[HSE] Sc2CI2 (R-3m): calculated Eg (direct) = 1.08 eV
[HSE] K2RhInH6 (Fm-3m): calculated Eg (direct) = 1.21 eV, mass per unit volume = 3.64 g/cm3, energy above the convex hull of competing phases = 85 meV/atom
[HSE] Mo2Se3S (P3m1): calculated Eg (direct) = 1.48 eV
[HSE] AgBiTi2O6 (R3): calculated Eg (direct) = 3.80 eV
[HSE] NaGe2H2(OH) (P-3m1): calculated Eg (direct) = 1.93 eV
[HSE] ZnCN2 (zinc carbodiimide) (I-4m2): calculated Eg (direct) = 4.96 eV
[HSE] Sr2CdSb2 (Cmc21): calculated Eg (direct) = 1.27 eV, mass per unit volume = 5.17 g/cm3
[r2SCAN+rVV10] ordered Ag2I0.5Br2Cl0.5 (Cm): calculated Eg (direct) = 1.17 eV
[r²SCAN] B2O3 (diboron trioxide) (P32): calculated Eg (direct) = 9.26 eV
[HSE] LiAs (lithium monoarsenide) (P212121): calculated Eg (direct) = 1.52 eV
[r2SCAN+rVV10] Cs2AsCl5 (I4mm): calculated Eg (direct) = 3.59 eV
[r2SCAN+rVV10] BPO4 (boron orthophosphate) (P21/c): calculated Eg (direct) = 7.31 eV
[HSE] Li2CoRhS4 (P2/m): calculated Eg (direct) = 2.11 eV
[r2SCAN+rVV10] BaIn2Te4 (P1): calculated Eg (direct) = 1.66 eV
[HSE] BaPb2F6 (I4/mmm): calculated Eg (direct) = 6.06 eV
[HSE] hexagonal yttrium sulfofluoride: calculated Eg (direct) = 4.37 eV
[HSE] Na2Pb2O3 (I213): calculated Eg (direct) = 1.93 eV
[HSE] AsSeI (P21/c): calculated Eg (direct) = 2.12 eV
[HSE] RbAu (rubidium auride) (Cmcm): calculated Eg (direct) = 0.21 eV
[HSE] PbO (P4/nmm): calculated Eg (direct) = 3.15 eV; vs experiment: smallest direct gap 2.84 eV (300 K, optical absorption)
[r2SCAN+rVV10] hexagonal barium dibromide (P-62m): calculated Eg (direct) = 4.25 eV
[HSE] Sn3O4 (tritin tetraoxide) (C2/m): calculated Eg (direct) = 2.58 eV
[HSE] InGa2AsP2 (Imm2): calculated Eg (direct) = 1.52 eV, mass per unit volume = 4.74 g/cm3
[HSE] CdMo3S4 (P1): calculated Eg (direct) = 1.79 eV
[HSE] Sr3PN (Pm-3m): calculated Eg (direct) = 1.30 eV
[HSE] RbH (rubidium hydride) (Cmcm): calculated Eg (direct) = 3.78 eV, mass per unit volume = 2.79 g/cm3, energy above the convex hull of competing phases = 50 meV/atom; vs experiment: RbH (Fm-3m): band gap 4.91 eV (powder, optical transmission); RbH (rock-salt, Fm-3m): density 2.595 g/cm³
[HSE] YPaPoO6 (C2/m): calculated Eg (direct) = 4.18 eV
[HSE] cubic double perovskite Sr2GaSbO6: calculated Eg (direct) = 3.03 eV, mass per unit volume = 6.31 g/cm3, energy above the convex hull of competing phases = 20 meV/atom; vs experiment: Sr2GaSbO6 (tetragonal, I4/m): density 6.22 g/cm³
[HSE] CuI (copper monoiodide) (Cmcm): calculated Eg (direct) = 2.21 eV; vs experiment: CuI (F-43m): band gap 2.9 eV (298 K, direct)
[HSE06+D3] InAlSe3 (Cmc21): calculated Eg (direct) = 2.20 eV, mass per unit volume = 5.13 g/cm3, energy above the convex hull of competing phases = 9 meV/atom
[HSE] GaTeBr (P3m1): calculated Eg (direct) = 2.55 eV
[HSE] NaAsP2Se3S3 (R3): calculated Eg (direct) = 2.66 eV